Lu2MoO6 (I-42m) / PET-OMat-S (machine-learned potential) / volume 13.5 Å³/atom
In3Ga5Se5S3 (P3m1), under biaxial strain of +0.75% in the (0001) plane / LDA / volume 24.1 Å³/atom
Ga4AlP3Sb2 (R3m) / LDA / volume 22.9 Å³/atom
MoPt2 (Immm), +1.6% biaxial strain in the (100) plane / HSE / volume 15.2 Å³/atom; vs observed: unstrained MoPt2 (Immm): volume 14.77 Å³/atom (diffraction)
Ti2TaSn (Fm-3m) / GGA-PBEsol / volume 17.3 Å³/atom
Sc2InSe (R-3m) / PET-MAD-S 1.6 (machine-learned potential) / volume 22.4 Å³/atom
TaTiSi4 (C2/m) / r²SCAN / volume 14.3 Å³/atom
MnSnNi10 (C2/m) / MACE-MPA-0 (machine-learned potential) / volume 11.8 Å³/atom